Simulation summary

| Formula | Space group | experiment | Theory | Result |
|---|---|---|---|---|
| ZnCrO4 | Cmcm | - | DFT-r2SCAN | magnetic moment 0.00 μB per atom |
| Cs3AgAu2Sb2 | C2/m | - | DFT-HSE06 | theoretical band gap 1.59 eV |
| LiFe4RuO8 | C2/m | - | r2SCAN+U | density 5.21 g/cm³ |
| SrLu2Al2O7 | I4/mmm | - | r2SCANh | volume 10.8 Å³ per atom |
| ordered Cs0.5K0.5Cl | I41/amd | - | r2SCAN+rVV10 | density 2.77 g/cm³; cohesive energy 3.35 eV/atom |
| RbRuO3 | R-3 | - | DFT-r2SCAN | density 4.95 g/cm³; cohesive energy 4.41 eV/atom |
| RbLuMg3Se5 | R3m | - | GW (G₀W₀@r2SCAN) | theoretical band gap 3.75 eV |
| RbCdInSb2 | I-4m2 | - | HSEsol | density 5.61 g/cm³; energy above competing phases 34 meV/atom |
| CsIO4 | I41/amd | - | DFT-r2SCAN | formation energy -0.71 eV per atom |
| LaFeSn2 | P4/nmm | - | DFT-r2SCAN | magnetic moment 0.00 μB per atom |
| MnBe2P2 | P-3m1 | - | r2SCAN+rVV10 | magnetic moment 0.00 μB per atom |
| SrHCl | P4/nmm | volume 19.50 Å³/atom (diffraction) | r2SCAN+rVV10 | volume 19.2 Å³ per atom |
| SrMnBr4 | P2/m | - | r2SCAN+U+rVV10 | formation energy -1.77 eV per atom |
| KNaCoO3 | P21 | - | r2SCAN+U | theoretical least direct gap 1.77 eV |
| FrFeF6 | R-3 | - | r2SCAN+U | energy to give off F2 1.15 eV per molecule; mass that the first step gives off as F2 9.7 % |
| CeOBr | P63/mmc | - | r2SCAN+rVV10 | largest atomic moment 0.89 μB; magnetisation 0.00 T; lead of parallel spins over the best other order -1 meV per magnetic atom |
| ThRhIn | Pnma | - | DFT-r2SCAN | formation energy -0.84 eV per atom |
| vaterite CaCO3 (Ama2 model) | - | volume 12.22 Å³/atom (diffraction) | DFT-HSE06 | volume 12.5 Å³ per atom |
| SrIr2PtIn4 | P4/mmm | - | DFT-r2SCAN | shear modulus 31 GPa; Young's modulus 84 GPa |
| CdP2O6 | Pbca | - | r2SCAN+rVV10 | bulk modulus 66 GPa |
| CaRhF7 | P-1 | - | DFT-r2SCAN | formation energy -2.44 eV per atom |
| CrVO4-type InPO4 | - | band gap 4.5 eV (orthorhombic) | DFT-HSE06 | theoretical band gap 4.46 eV |
| B2 ScAl | - | - | DFT-r2SCAN | magnetic moment 0.00 μB per atom |
| Cs5GdS4 | I222 | - | DFT-PBE | theoretical least direct gap 2.17 eV |
| Re2O(PO4)2F | C2 | - | DFT-r2SCAN | formation energy -2.02 eV per atom |
| Li2Pd2PtS4 | C2/m | - | r2SCAN+rVV10 | theoretical band gap 0.48 eV |
| NaCu2InI6 | R3 | - | r2SCAN+rVV10 | formation energy -0.59 eV per atom |
| SrBe2(PO4)2 | P-3 | - | G0W0 with the Bethe-Salpeter equation (from r2SCAN) | energy of the lowest direct exciton by G0W0 and the Bethe-Salpeter equation 8.58 eV; theoretical binding energy of the exciton that the optical gap counts 1.10 eV |
| CaMnO2 | R-3m | - | r2SCAN+U | magnetic moment 0.00 μB per atom |
| CsNaSe | P4/nmm | - | DFT-HSE06 | theoretical least direct gap 3.23 eV |
| Li5Cr8Mo3O19 | P1 | - | r2SCAN+U | density 4.97 g/cm³; energy above competing phases 63 meV/atom |
| chalcopyrite CdGeAs2 | I-42d | formation enthalpy -64.8 kJ/mol | r2SCAN+rVV10 | formation energy -0.13 eV per atom |